Calculated properties

As measured, MgSe (zinc blende, F-43m) has a band gap of 4.05 eV (300 K).
Task: estimate the M06 result for magnesium selenide (MgSe) (P4_2/mnm, No. 136).
Answer: calculated band gap 4.4 eV

Task: estimate the HSE06 hybrid DFT result for Sr2PtH4 (I4/mmm, No. 139) (ε_biax = -2% in the (001) plane).
Answer: calculated band gap 1.2 eV

Q: What does HSE06 hybrid DFT give for ordered WReTe0.5S0.5Se3 (Pm, No. 6)?
A: The calculated band gap is 0.0 eV.

Task: estimate the r2SCAN meta-GGA result for ZrNb4 (R-3m, No. 166).
Answer: calculated band gap 0.0 eV

In experiments on unstrained ZrN (NaCl type, Fm-3m), the band gap is 0 eV (a metal, no gap).
Q: What does HSE06 hybrid DFT give for rocksalt zirconium nitride (ε_biax = -1.5% in the (111) plane)?
A: The calculated band gap is 0.0 eV.

Q: What does HSE06 hybrid DFT give for MgCdSSe (P3m1) (at 2 GPa)?
A: The calculated band gap is 2.3 eV.

As measured, In0.5Ga0.5N (alloy, wurtzite, P63mc) has a band gap of 1.75 eV (film, 295 K, optical absorption).
Q: What does HSE06 hybrid DFT give for ordered In0.5Ga0.5N (P3m1, No. 156) (pressurized to 1.5 GPa)?
A: The calculated band gap is 1.5 eV.

Task: estimate the HSE06 hybrid DFT result for SrHOBr (P6_3mc, No. 186).
Answer: calculated band gap 5.7 eV

Q: What does r2SCAN meta-GGA give for SrHgIn2Ge (I4mm, No. 107) (ε_biax = -1.6% in the (110) plane)?
A: The calculated band gap is 0.0 eV.

Q: What does HSE06 hybrid DFT give for Na3TaSSe3 (R3m, No. 160)?
A: The calculated band gap is 3.7 eV.

Q: What does HSEsol give for Sc2Te2O6ClF (Pm, No. 6)?
A: The calculated band gap is 4.5 eV.

Q: What does HSE06 hybrid DFT give for HfInTe2 (R-3m, No. 166) (at the lattice parameters of HfInSe2)?
A: The calculated band gap is 0.0 eV.

Q: What does HSE06 hybrid DFT give for anhydrite II (calcium sulfate) (uniaxial strain ε = -0.8% along [100])?
A: The calculated band gap is 8.1 eV.

Task: estimate the HSE06 hybrid DFT result for Sc3YO (Pm-3m, No. 221) (pressurized to 0.5 GPa).
Answer: calculated band gap 0.0 eV

Task: estimate the DFT (PBEsol) result for Rb2Ba2BiSb (P-4m2) (on the lattice of K2Ba2BiSb).
Answer: calculated band gap 0.8 eV

Q: What does MGGAC give for KSc2NbO6 (C2/m, No. 12)?
A: The calculated band gap is 4.0 eV.

Q: What does LDA (VWN) give for AuGaSn (F-43m) (on the lattice of NiGaSn)?
A: The calculated band gap is 0.0 eV.

Task: estimate the r2SCAN+D3(BJ) result for Mg2AsPS6 (R3, No. 146).
Answer: calculated band gap 2.7 eV

Q: What does vdW-DF-cx give for Ir2PtNi (I-4m2, No. 119) (ε_biax = -0.75% in the (001) plane)?
A: The calculated band gap is 0.0 eV.

Task: estimate the HSE06 hybrid DFT result for Mg2Pb2SnS5 (R3m).
Answer: calculated band gap 0.7 eV

Task: estimate the DFT (PBEsol) result for In2HgTe2 (P2_1/m, No. 11).
Answer: calculated band gap 0.0 eV

Q: What does HSE06 hybrid DFT give for PdAg3 (P6_3/mmc, No. 194)?
A: The calculated band gap is 0.0 eV.

Q: What does r2SCAN+D3(BJ) give for ordered Mg0.4Cd0.2Zn0.4Te (Imm2, No. 44)?
A: The calculated band gap is 1.9 eV.

Q: What does DFT (PBEsol) give for CrCu5 (Cmmm, No. 65) (at the lattice parameters of CrRh5)?
A: The calculated band gap is 0.0 eV.